First-principles data

formula & space group & case & method & remark & result & experimental value \\
\hline
Cu$_{5}$Sc & P6/mmm & - & DFT (PBEsol) & - & lowest zone-center optical phonon frequency (negative if imaginary) 41.23 1/cm; ρ$_{ph}$(300 K) in the ab plane 20.14 micro-ohm cm; phonon-limited resistivity along the c axis at 300 K 7.902 micro-ohm cm; electron-phonon coupling constant λ 0.355; electron MFP at 300 K 7.820 nm & - \\
Cl$_{6}$FeLi & P$\bar{1}$ & - & DFT (PBEsol) & - & calculated density 2.860 g cm⁻³; mean nearest-neighbour distance 2.251 Å; lattice constant a 5.890 Å; lattice parameter b 5.907 Å; unit cell dimension c 6.294 Å; average nearest-neighbor distance at the 6-coordinate Fe site 2.213 Å & - \\
As$_{2}$BrCa$_{4}$I & R$\bar{3}$m & - & DFT (r2SCAN) & - & heat of formation -1.78 eV atom⁻¹ & - \\
In2AlBi3 & Cm & - & DFT (r2SCAN) & without LO-TO splitting & maximum zone-center phonon frequency (no LO-TO splitting) 195 1/cm & - \\
Mg$_{2}$SeTe & P4/mmm & +3.38% shear strain between [100] and [001] & DFT (LDA) & - & E$_{strain}$ 2.932 meV per atom; τ$_{shear}$ 1.239 GPa & - \\
Ta6AgPd3 & Amm2 & - & EAM (force field) & without LO-TO splitting & maximum zone-center phonon frequency (no LO-TO splitting) 172 1/cm & - \\
AlGaNP & P3m1 & - & hybrid DFT (HSE06) & - & compression modulus 121 GPa & - \\
As$_{2}$HfSn$_{2}$Zr & P4mm & - & DFT (PBEsol) & - & ρ(300 K) 30.0 micro-ohm cm & - \\
As$_{2}$MgZn$_{2}$ & P$\bar{3}$m1 & - & PET-OMat-S (machine-learned potential) & without LO-TO splitting & maximum zone-center phonon frequency (no LO-TO splitting) 225 1/cm & - \\
CaCu$_{2}$Se$_{4}$Si & I$\bar{4}$2m & - & LC-ωPBE & - & compression modulus 57 GPa & - \\
Br$_{2}$Cl$_{2}$Cs$_{2}$Pt & Pmm2 & -3% biaxial strain in the (001) plane, other dimensions held & HISS & - & calculated band gap E$_{g}$ 4.08 eV & - \\
O$_{6}$SeSnSr & P312 & - & vdW-DF2 & - & effective mass of electrons 0.46 mₑ & - \\
CaMg$_{2}$NSb & P4/mmm & - & PET-OMAD-S (machine-learned potential) & - & Voigt–Reuss–Hill shear modulus 58.10 GPa; VRH Young's modulus 137.3 GPa; elastic tensor component C$_{11}$ 137.2 GPa; elastic tensor component C$_{12}$ 60.86 GPa; elastic tensor component C$_{13}$ 26.50 GPa; elastic tensor component C$_{33}$ 146.2 GPa & - \\
argyrodite ClLi$_{6}$O$_{5}$P & - & - & hybrid DFT (HSE06) & - & V/N 10.7 Å³/atom & - \\
Al$_{2}$As$_{3}$Na$_{6}$P & Cm & - & DFT (LDA) & - & heat of formation -0.55 eV atom⁻¹ & - \\
SnTaTi$_{2}$ & Ama2 & - & DFT (PBEsol) & - & heat of formation -0.26 eV atom⁻¹ & - \\
Ag$_{2}$Ga$_{2}$Mg$_{2}$S$_{5}$Se & P1 & - & DFT (PBEsol) & - & Voigt–Reuss–Hill shear modulus 17.87 GPa; VRH Young's modulus 48.97 GPa; highest zone-center phonon frequency of the computed cell 384.9 1/cm; alloy formation enthalpy from the Cm parent compounds MgAgGaSe$_{3}$ and MgAgGaS$_{3}$ -4.701 meV per atom; Poisson's ratio (Voigt–Reuss–Hill average) 0.370; longitudinal sound velocity v$_{l}$ (polycrystalline) 4.640 km/s & - \\
B$_{2}$InLuO$_{6}$ & R$\bar{3}$ & - & DFT (LDA) & - & direction-averaged hole mass m$_{h}$ (harmonic mean) 1.457 mₑ & - \\
chalcopyrite silver indium selenide & - & - & hybrid DFT (HSE06) & - & calculated min. direct gap 0.873 eV & band gap 1.2 eV (polycrystal, 295 K, optical transmittance) \\
Ag$_{2}$Ca$_{3}$Ga & P4/mmm & - & MACE-MPA-0 (machine-learned potential) & - & compression modulus 33 GPa & - \\
PdSi2 & Fm-3m & - & HSE12+SOC & without LO-TO splitting & maximum zone-center phonon frequency (no LO-TO splitting) 280 1/cm & - \\
Co2Sn3Si & Pn-3m & - & DFT (LDA) & - & v$_{t}$ (polycrystal) 2.196 km/s; Debye temperature (elastic) 286.0 K & - \\
Al$_{3}$Nb$_{2}$Pt & P6$_{3}$/mmc & - & DFT (LDA) & - & density of electronic states g(E) within roughly 0.4 eV on either side of the Fermi level 0.411 states/eV per atom & - \\
HgP$_{2}$ & Pna2$_{1}$ & - & DFT (PBEsol) & doubtful & effective mass of electrons 0.23 mₑ & - \\
Sn2Si3Ge3 & Cm & - & PET-OMat-S (machine-learned potential) & - & longitudinal sound velocity v$_{l}$ (polycrystalline) 4.942 km/s; v$_{t}$ (polycrystal) 2.947 km/s; Debye temperature (elastic) 331.0 K & - \\
B$_{4}$PtRh$_{3}$ & C222 & - & DFT (r2SCAN) & - & density of electronic states g(E) within roughly 0.4 eV on either side of the Fermi level 0.575 states/eV per atom; highest zone-center phonon frequency of the computed cell 695.3 1/cm & - \\
Be$_{2}$Se$_{2}$TeZn & I$\bar{4}$m2 & - & DFT (PBEsol) & - & static relative permittivity 9.0 & - \\
MoSi2-type Au2Al & I4/mmm & +3% biaxial strain in the (110) plane & DFT (r2SCAN) & - & calculated band gap E$_{g}$ 0.00 eV & unstrained Au2Al (phase not stated): band gap 0 eV (metallic, no gap) \\
AuO$_{2}$Sc & R$\bar{3}$m & - & hybrid DFT (HSE06) & doubtful & effective mass of electrons 0.37 mₑ & - \\
SSeZn$_{2}$ & P3m1 & at 2 GPa & DD-r2SCANH & - & calculated band gap E$_{g}$ 3.16 eV & - \\
strontium indium sulfide & I422 & - & r2SCAN+D3(BJ)-ATM & - & calculated min. direct gap 2.849 eV & - \\
KORb & F$\bar{4}$3m & - & DFT (PBEsol) & - & Poisson's ratio (Voigt–Reuss–Hill average) 0.343; longitudinal sound velocity v$_{l}$ (polycrystalline) 3.555 km/s; v$_{t}$ (polycrystal) 1.739 km/s; Debye temperature (elastic) 203.7 K & - \\